Sc2MnTiO6 (scandium manganese titanium oxide) (R3) / DFT-r2SCAN / ΔH_f: -3.4 eV/atom
MoPt4 intermetallic (I4/m), (001)-plane biaxial strain: +1.2% / DFT-PBEsol / density of states within about 0.2 eV of the Fermi energy: 0.910 states/eV per atom / ΔE vs. the undeformed cell: 5.079 meV/atom / mean biaxial stress (tension positive): 4.509 GPa
MoIr3Co2 intermetallic (P-6m2) / PBEsol+DMFT / largest long-lived d-shell local moment in the paramagnetic state: 0.877 μB / largest instantaneous d-electron local moment: 1.747 μB / m*/m_band: 2.044
FeZnPb2O6 (R3), +3% uniaxial strain along [0001], other dimensions held / vdW-DF-cx / density of states within about 0.2 eV of the Fermi energy: 0.282 states/eV per atom / spin polarization near the Fermi level: -8.12 % / maximum spin magnetic moment on a single atom: 3.660 μB
Sr2GeO4 (I4/mmm) / DFT-PBEsol / atomic volume: 13 A^3/atom
ordered Hg0.6Zn0.4S (R3m) / PET-MAD-S 1.6 (machine-learned potential) / elastic constant C44: 16.97 GPa / Poisson's ratio ν_H in the Hill approximation: 0.360 / v_L (polycrystal): 3.691 km s⁻¹ / polycrystalline shear wave velocity: 1.728 km s⁻¹ / Debye temperature from elastic constants: 202.7 K
Sr2NH (Fd-3m), fixed Sr2NF cell / vdW-DF-cx / hole effective mass (harmonic mean over directions): 4.195 m₀
InGa4AlP6 (indium gallium aluminum phosphide) (Pmm2) / MGGAC / theoretical bandgap energy: 2.2 eV
Sc2Na2As2O (I4/mmm) / SCAN+rVV10 / density of states within about 0.2 eV of the Fermi energy: 0.068 states/eV per atom
Y2S2Te (I4/mmm) / WC (remark: doubtful: it includes the strain energy of another functional's geometry) / ΔH_f: -1.8 eV/atom
VRb2Br2I4 (I4/mmm) / DFT-HSE06 (remark: doubtful: it includes the strain energy of another functional's geometry) / ΔH_f: -1.3 eV/atom
β-Lu2Si2O7, under an applied pressure of 3 GPa / vdW-DF-cx / atomic volume: 12 A^3/atom; vs measured: Lu2Si2O7 (C2/m) at ambient pressure: volume 12.51 Å³/atom (293 K, diffraction)
AuInS2 (gold indium sulfide) (P4_2/m) / DFT-PBEsol (remark: doubtful: it relaxed to a cell whose proportions differ from the given one's by over 8%) / elastic constant C13: 4.96 GPa / elastic constant C33: 57.67 GPa / elastic constant C44: 2.78 GPa / Poisson's ratio ν_H in the Hill approximation: 0.262 / v_L (polycrystal): 1.676 km s⁻¹ / polycrystalline shear wave velocity: 0.952 km s⁻¹
Ag2Cu2TiS4 (silver copper titanium sulfide) (I-42m) / DFT-r2SCAN / G_H: 22.26 GPa / polycrystalline Young's modulus (Hill): 59.88 GPa / elastic constant C11: 102.0 GPa / elastic constant C12: 39.98 GPa / elastic constant C13: 50.45 GPa
HfNi4S4 (hafnium nickel sulfide) (I-42m) / SevenNet-l3i5 (machine-learned potential) (remark: without LO-TO splitting) / top zone-centre optical mode: 391 cm⁻¹
ZrTeFI (P1) / DFT (LDA) (remark: doubtful: it includes the strain energy of another functional's geometry) / ΔH_f: -2.0 eV/atom